Q: What does r²SCAN+D3(BJ) give for Cu4Sb4Se3STe4 in Pm (-3% (001) biaxial strain)?
A: The lattice constant a is 6.927 angstrom, the b lattice parameter is 4.008 angstrom, the c-axis lattice parameter is 14.11 angstrom, the crystal density is 6.532 g/cc, the average distance from each atom to its closest neighbor is 2.648 angstrom and the shortest Te nearest-neighbour distance is 2.586 angstrom.

Q: What does GGA-PBEsol give for MnAu2Sn in Fm-3m (+0.75% uniaxial strain along [111])?
A: The lattice constant a is 6.599 angstrom, the crystal density is 13.12 g/cc, the average distance from each atom to its closest neighbor is 2.850 angstrom, the shortest Mn nearest-neighbour distance is 2.849 angstrom, the maximum first-shell bond length around manganese is 2.885 angstrom and the ⟨ε_⊥⟩ is -0.288 %.

Task: estimate the r²SCAN result for CuCr5Se8 in F-43m.
Answer: lattice constant a 10.49 angstrom, crystal density 5.503 g/cc, average distance from each atom to its closest neighbor 2.449 angstrom, shortest Cr nearest-neighbour distance 2.436 angstrom and maximum first-shell bond length around chromium 2.557 angstrom

Q: What does GGA-PBEsol give for Fe2Sb3 in R-3c (+0.75% (0001) biaxial strain)?
A: The lattice constant a is 6.408 angstrom, the c-axis lattice parameter is 15.91 angstrom, the crystal density is 8.400 g/cc, the average distance from each atom to its closest neighbor is 2.505 angstrom, the shortest Fe nearest-neighbour distance is 2.505 angstrom and the strain component in the direction normal to (0001) is -0.857 %.

Q: What does rVV10 give for C6H14N2Te10 in P-1?
A: The lattice constant a is 6.009 angstrom, the b lattice parameter is 9.333 angstrom, the c-axis lattice parameter is 11.32 angstrom, the crystal density is 4.029 g/cc, the average distance from each atom to its closest neighbor is 1.530 angstrom and the shortest H nearest-neighbour distance is 1.101 angstrom.

Task: estimate the r²SCAN+rVV10 result for ordered In0.5Al0.5S in I4/mcm.
Answer: lattice constant a 7.841 angstrom, c-axis lattice parameter 5.812 angstrom, crystal density 3.827 g/cc, average distance from each atom to its closest neighbor 2.416 angstrom and shortest distance between indium and a neighbouring atom 2.906 angstrom

Q: What does r²SCAN give for Ta3Ti2W3 in Immm (uniaxial strain ∥ [001]: +1.6%)?
A: The lattice constant a is 3.216 angstrom, the b lattice parameter is 4.517 angstrom, the c-axis lattice parameter is 18.67 angstrom, the crystal density is 14.58 g/cc, the average distance from each atom to its closest neighbor is 2.736 angstrom and the shortest W nearest-neighbour distance is 2.700 angstrom.

Task: estimate the r²SCAN result for TiNbSi4 in C2/m (-1.5% biaxial strain in the (001) plane).
Answer: lattice constant a 13.61 angstrom, b lattice parameter 3.476 angstrom, c-axis lattice parameter 7.241 angstrom, crystal density 4.907 g/cc, average distance from each atom to its closest neighbor 2.485 angstrom and shortest Ti nearest-neighbour distance 2.575 angstrom

Task: estimate the r²SCAN result for In6GaAs6Sb in R3m (+3.6% biaxial strain in the (0001) plane).
Answer: lattice constant a 4.478 angstrom, c-axis lattice parameter 72.88 angstrom, crystal density 5.233 g/cc, average distance from each atom to its closest neighbor 2.651 angstrom, shortest In nearest-neighbour distance 2.640 angstrom and maximum first-shell bond length around indium 2.789 angstrom

Task: estimate the r²SCAN result for D019 Fe3Ge in P63/mmc.
Answer: lattice constant a 5.175 angstrom, c-axis lattice parameter 4.230 angstrom, crystal density 8.130 g/cc and average distance from each atom to its closest neighbor 2.519 angstrom
In the lab, it shows a = 5.169, c = 4.222 Å (diffraction).

Q: What does r²SCAN give for V3Zn2 in I4/mmm (uniaxial strain ∥ [110]: +1.5%)?
A: The lattice constant a is 2.529 angstrom, the c-axis lattice parameter is 20.89 angstrom, the crystal density is 7.052 g/cc, the average distance from each atom to its closest neighbor is 2.529 angstrom, the shortest V nearest-neighbour distance is 2.529 angstrom and the maximum first-shell bond length around vanadium is 2.782 angstrom.

Q: What does PBE+U give for Cs2KVF7 in P4/mbm?
A: The lattice constant a is 8.510 angstrom and the c-axis lattice parameter is 6.261 angstrom.